Calculated properties

| compound | symmetry | system | functional | remark | result | experimental value |
|---|---|---|---|---|---|---|
| α-SnO | P4/nmm | - | rVV10 | - | formation energy -1.44 eV/atom | formation enthalpy = -286 kJ/mol (tetragonal) |
| orthorhombic KNb3O8 | Cmcm | geometry: r2SCAN | LAK | - | computed band gap 3.23 eV | optical gap = 3.06 eV (solid-state synthesis, photocatalyst powder) |
| gurimite (Ba3V2O8) | - | - | r2SCAN+D3 | - | lattice constant a 5.761 Å; lattice constant c 21.290 Å | a = 5.773, c = 21.339 Å (diffraction) |
| tetragonal YCrO4 | I41/amd | - | r2SCAN | - | net magnetic moment 0.17 μB/atom | - |
| NaCl-type LiBr | - | - | PBE0 | - | elastic constant C33 44.6 GPa; elastic constant C44 20.5 GPa; elastic constant C66 20.5 GPa | C44 = 19.3 GPa |
| orthorhombic Cs2Ba3(P2O7)2 | P212121 | geometry: r2SCAN | LC-ωPBE | - | computed band gap 12.14 eV | - |
| chalcopyrite AgGaS2 | - | - | optB86b-vdW | - | isotropic shear modulus 17.3 GPa; isotropic Young's modulus 47.7 GPa; isotropic Poisson's ratio 0.379; elastic constant C11 86.0 GPa; elastic constant C12 59.0 GPa; elastic constant C13 57.4 GPa | shear modulus = 19 GPa, Young's modulus = 52 GPa, Poisson's ratio = 0.37, C11 = 86.5 GPa (chalcopyrite), C12 = 58.4 GPa (chalcopyrite, Brillouin scattering), C13 = 59.2 GPa (chalcopyrite, Brillouin scattering) |
| cubic KB6 | Pm-3m | - | LAK | - | lattice constant a 4.224 Å | a = 4.232 Å (CaB6 type, 300 K, X-ray diffraction) |
| CdSiP2 | I-42d | - | vdW-DF3-opt2 | - | elastic constant C33 104 GPa; elastic constant C44 53.1 GPa; elastic constant C66 50.3 GPa | - |
| alpha-Ta2C | - | - | MACE-MPA-0 (a learned potential that was trained on PBE), at its own relaxed structure and not DFT's | - | formation energy -0.59 eV/atom | formation enthalpy = -203 kJ/mol (298 K) |
| eulytite-type Bi4Ge3O12 | - | - | r2SCANh | - | formation energy -1.59 eV/atom | - |
| rhombohedral Cr2(SO4)3 | R-3 | - | rVV10 | - | formation energy -1.55 eV/atom | formation enthalpy = -2931 kJ/mol (298 K) |
| cubic Cs2SnBr6 | - | - | revPBE+D3 | - | computed band gap 1.38 eV | - |
| LiYF4 | I41/a | - | r2SCAN+D4 | - | formation energy -4.08 eV/atom | - |
| tetragonal HgF | I4/mmm | - | rev-vdW-DF2 | - | formation energy -1.24 eV/atom | formation enthalpy = -492 kJ/mol for Hg2F2 (tetragonal, 298 K) |
| NaCl-type TmTe | - | 4f electrons not frozen in the core | LDA | - | elastic constant C33 143 GPa; elastic constant C44 21.6 GPa; elastic constant C66 21.6 GPa | C44 = 18.6 GPa (single crystal, 300 K) |
| half-Heusler TiCoSb | F-43m | - | vdW-DF-cx | - | formation energy -0.68 eV/atom | - |
| cubic Ba | Im-3m | - | PBE0 | - | Debye temperature 100 K | Debye temperature = 110 K (compiled low-temperature limit) |
| LaB4 | P4/mbm | - | RPBE | - | volume 11.4 Å³/atom | volume = 11.21 Å³/atom (diffraction) |
| orthorhombic Rb2CuCl4 | Cmce | - | PBEsol | - | lattice constant a 15.523 Å; lattice constant b 7.024 Å; lattice constant c 7.025 Å | a = 15.54 Å (295 K, neutron powder diffraction, on the paper's own axes) |
| K2PdSe10 | Pbam | on the r2SCAN+rVV10 structure | HSE06 with spin-orbit coupling | - | computed band gap 1.61 eV | - |
| bytízite (Cu3SbSe3) | - | - | HSE06 | - | computed band gap 1.49 eV | optical gap = 0.95 eV (roughly, from a Tauc plot for an indirect gap, at room temperature, by optical absorption, on a powder) |
| orthorhombic LaScO3 | Pnma | - | LDA | - | volume 12.7 Å³/atom | volume = 13.31 Å³/atom (diffraction) |
| MAX-phase V2GeC | - | - | r2SCAN | the same as without the splitting, since it is a metal in r²SCAN | highest phonon at Γ with LO-TO splitting 665 cm⁻¹ | - |